Formula, Space group, System, experiment, Method, Result
beta-zirconium nitride chloride, -, -, band gap = 2.5 eV, SCAN, theoretical largest energy gap near the Fermi level 2.056 eV; theoretical E_gap (HOMO-LUMO) 2.056 eV
rock-salt KCl, Fm-3m, "(110) surface, 13.3 Å film", "bulk KCl (rocksalt, Fm-3m): band gap = 8.4 eV", r²SCAN, theoretical minimum vertical band gap 5.149 eV